Calculated properties

sphalerite ZnTe, +1% uniaxial strain along [111] by DFT-PBEsol => transverse speed of sound in a polycrystal 2.054 km/s, elastic Debye temperature 224.7 K [experimental value: unstrained ZnTe (zincblende, F-43m): Debye temperature = 223 K (from elastic constants, low-temperature limit)]
CsCl-type RhMg by DFT-PBEsol => Drude plasma energy (mean over directions) 7.014 eV, resistivity times mean free path, ρλ (mean over directions) 7.690 10⁻¹⁶ Ω m²
cubic K3NaH4 (Pm-3m) by DFT (LDA) (remark: doubtful: it includes the strain energy of another functional's geometry) => energy of mixing from NaH and KH in the Fm-3m structure 34.72 meV/atom
ZnSiN2 (R-3m), +3% uniaxial strain along [1-100] by SevenNet-l3i5 (machine-learned potential) => energy relative to the unstrained cell 7.448 meV/atom, uniaxial stress, positive in tension 9.976 GPa
rock-salt LiH, at 10 GPa by DFT-PBEsol (remark: without LO-TO splitting) => highest zone-center phonon 822 cm-1 [experimental value: LiH (Fm-3m) at ambient pressure: highest zone-centre phonon = 592 cm⁻¹ (zone-centre TO phonon)]
KLiTe (P4/nmm), +1% uniaxial strain along [001] by vdW-DF-cx => volume 30 Å³/atom [experimental value: unstrained KLiTe (P4/nmm): volume = 30.12 Å³/atom (diffraction)]
hexagonal GaN, at 4 GPa by GW (G0W0@PBE) => calculated band gap 3.3 eV [experimental value: GaN (P63mc) at ambient pressure: band gap = 3.39 eV (300 K)]
purple gold (AuAl2) by PET-OMAD-S (machine-learned potential) => shear modulus (Hill average) 36.29 GPa, Young's modulus (Hill average) 97.30 GPa, elastic constant C11 133.2 GPa, elastic constant C12 85.87 GPa, elastic constant C44 48.33 GPa, Poisson's ratio (Hill average) 0.341